DFT results

When TeSeO4 (P1) is measured, the volume is 15.14 Å³/atom (diffraction). TeSeO4 (space group P2_1, no. 4) was studied in r2SCAN+rVV10, where its volume per atom equals 14 Å3/atom.
Within r2SCAN+D4, (PCl4)(SeCl5) (space group P4/nmm) is found to have a ΔHf of -0.7 eV per atom.
CaGeF (space group R-3m, no. 166) was studied in r2SCAN meta-GGA, where its magnetic moment per atom equals 0.0 μB per atom.
LiLaO2 (space group P4/nmm) was studied in r2SCAN+rVV10, where its theoretical density equals 4.27 g/cm³ and its cohesive energy per atom equals 5.73 eV per atom.
BaIrP (space group P2_13, no. 198) was studied in r2SCAN+rVV10, where its ΔHf equals -1.1 eV per atom.
CaIr2Si2 (space group I4/mmm) was studied in isotropic Eliashberg theory in r2SCAN, where its isotropic Eliashberg Tc (r2SCAN) equals 0.0 K.
Within BEEF-vdW, SrSn4 (space group Cmcm) (compare: mixture) is found to have a BEEF-vdW formation energy of -0.303 eV per atom, a standard deviation σ_BEEF of the formation energy E_f of 0.082 eV per atom, an ensemble uncertainty of the reaction energy for formation from the competing phases of 75 meV atom⁻¹ and a fraction of the ensemble in which it is lower in energy than the mixture of competing phases of 51 %.
Within DD-RSH-CAM with spin-orbit coupling, Zn2SeIBr (space group Imm2, no. 44) is found to have a computed bandgap difference (lowest direct − fundamental, DD-RSH-CAM) of 0.00 eV.
Cs2GeF6 (space group Fm-3m, no. 225) was studied in r2SCAN meta-GGA, where its ε∞ equals 2.01, its frequency of the softest optical mode at the Brillouin-zone center equals 64 cm-1 and its highest Γ-point phonon frequency including LO–TO splitting equals 618 cm-1.
Within HSE06 hybrid DFT, HgZn(SeCN)4 (space group I-4) is found to have a computed minimum direct band gap of 3.64 eV.
ScTeI (space group Pmmn, no. 59) was studied in HSE06 hybrid DFT, where its computed bandgap energy equals 1.3 eV.
Within r2SCAN meta-GGA, ScMgCuAsP (space group P3m1, no. 156) is found to have a ΔHf of -0.9 eV per atom.